A neutral interstitial N atom in fcc iridium (27-atom cell, from the pure elements) was studied in PBE (remark: doubtful: it includes the strain energy of another functional's geometry), where its formation energy equals 4.02 eV.

Within PBEsol, monoclinic Cd4Se3Te (No. 8) is found to have a lattice constant a of 16.18 Å, a lattice constant b of 4.382 Å and a lattice constant c of 7.575 Å.

Within PBE, a film with its surfaces parallel to the (010) planes of TaW (about 9 Å thick ({110} on the underlying cubic axes), with Ti for the outermost Ta) is found to have a density of states within about 0.2 eV of the Fermi level of 1.352 states/eV per atom.

Experiment gives bulk SiC (3C, F-43m) a band gap of 2.36 eV (298 K). The (110) surface of 3C-SiC (F-43m) (13.9 Å film, hydrogen-capped) was studied in HSE06@PBE, where its calculated band gap equals 2.60 eV.

Within PBEsol, a neutral missing Al atom in trigonal In2AlP2Sb (No. 164) (24-atom cell) is found to have a density of states within about 0.4 eV of the Fermi level of 0.406 states/eV per atom.

ZrO2 (P42/nmc) was studied in r2SCAN, where its mean electron effective mass equals 0.81 electron masses.

Within WC, TiGeO4 (Cmmm) (remark: doubtful: it includes the strain energy of another functional's geometry) is found to have a formation energy of -2.39 eV per atom.

In the lab, Pt (Fm-3m) shows a shear modulus of 61 GPa (polycrystal, 291 K, pure, cast), a Young's modulus of 170 GPa (fcc, 293 K), a C11 of 347 GPa (cubic, single crystal, 298 K), a C12 of 250.7 GPa (single crystal, 300 K), a C44 of 76.5 GPa (fcc) and a Poisson's ratio of 0.39 (298 K). face-centered cubic platinum was studied in EAM (force field), where its shear modulus (Hill average) equals 62.12 GPa, its Young's modulus (Hill average) equals 173.6 GPa, its elastic constant C11 equals 341.8 GPa, its elastic constant C12 equals 250.0 GPa, its elastic constant C44 equals 76.07 GPa and its Poisson's ratio (Hill average) equals 0.397.

The (111) surface of RhAl3 (Pm-3m) (11.1 Å film) was studied in WC, where its density of states within about 0.2 eV of the Fermi level equals 0.320 states/eV per atom.

monoclinic Zn2GeSiN4 (No. 7) was studied in HSE06@PBE, where its calculated widest gap near the Fermi level equals 4.184 eV and its calculated gap between filled and empty levels equals 4.184 eV.

In the lab, SnS2 (P-3m1) shows a band gap of 2.27 eV (monolayer). Within PBE+D3(BJ), a 2D sheet of 2H-tin(IV) sulfide (No. 164) (2 layers) is found to have a calculated band gap of 1.51 eV.

In the lab, Co (P63/mmc) shows a saturation moment per atom of 1.8 μB (saturation magnetization). Within r2SCAN, hcp cobalt metal (No. 194) is found to have a net magnetic moment of 1.74 μB per atom.